DFT results

Crystal; Space group; Case; Functional; Remark; Result; measured
TlSc3; Pm-3m, no. 221; -; PBEsol; -; formation enthalpy -0.24 eV/atom; -
LaHfSbO6; P312; -0.5% biaxial strain in the (11-20) plane; PBEsol0; -; "lowest photon energy hν with α ≥ 10 μm⁻¹ 6.655 eV; reflectivity at 589 nm 9.025 %; refractive index at 589 nm 1.859; k (589 nm) 0.000; refractive index at 193 nm 2.320; k (193 nm) 0.052"; -
GaBAs2; P-4m2, no. 115; -; optB88-vdW; -; θD^el 430.8 K; -
La2Te2HF; P-6m2, no. 187; -; HSE06; doubtful: two programs disagree under PBEsol; hole effective mass (harmonic mean over directions) 0.579 m₀; -
SnInAu2; P4/mmm, no. 123; at the lattice parameters of Au2AgSn; r²SCAN; doubtful; avg. Fermi velocity vF 9.304 10⁵ m/s; -
ordered Mg0.25Cd0.5Zn0.25S; P-42m, no. 111; at the lattice parameters of MgCd2ZnSe4; HSE06; -; computed bandgap 2.36 eV; -
NiN4H6O4; C2/m, no. 12; under 4 GPa; r²SCAN+rVV10; -; median of the optical transition energies 5.940 eV; -
O3-RhNaO2; -; -; LDA (VWN); -; computed bandgap 1.15 eV; band gap 1.8 eV (298 K, UV-vis diffuse reflectance)
GaMnAu4; Cmmm, no. 65; -; MACE-MPA-0 (machine-learned potential); -; "Hill shear modulus 18.91 GPa; VRH Young's modulus 53.93 GPa; VRH Poisson's ratio 0.426; longitudinal sound speed in the polycrystalline material 3.167 km s⁻¹; polycrystalline transverse sound velocity 1.140 km s⁻¹; θD^el 148.9 K"; -
Mo7W5; P2/m, no. 10; under biaxial strain of +1% in the (001) plane; r²SCAN; -; cell volume per atom 16.0 Å³/atom; -
Li4EuP3; P4/mmm, no. 123; -; optPBE-vdW; -; total magnetic moment per atom 0.81 μB per atom; -
TiMgCl6; P3, no. 143; -; HISS; doubtful: it includes the strain energy of another functional's geometry; configurational energy (R-3 ordering taken as zero) 24.46 meV per atom; -
CuCoY2O6; R-3, no. 148; -; BEEF-vdW; doubtful; maximum spin magnetic moment on a single atom 0.654 μ_B; -
YbFCl; P4/nmm, no. 129; -; SCAN; -; "lowest photon energy hν with α ≥ 10 μm⁻¹ 7.782 eV; reflectivity at 589 nm 8.414 %; refractive index at 589 nm 1.817; k (589 nm) 0.000; refractive index at 193 nm 2.103; k (193 nm) 0.000"; -
BiBr3; P21/c, no. 14; uniaxially strained by +1% along [010], zero transverse strain; rev-vdW-DF2; -; "average nearest-neighbor distance 2.894 Å; shortest Bi–neighbor distance in the first coordination shell 2.892 Å; longest Bi–X distance (X = first-shell neighbor) 2.900 Å"; -
LaSrO4; C2/m, no. 12; ordered, space group C2/m, 64% unlike pairs; r²SCAN; -; cell volume per atom 16.1 Å³/atom; -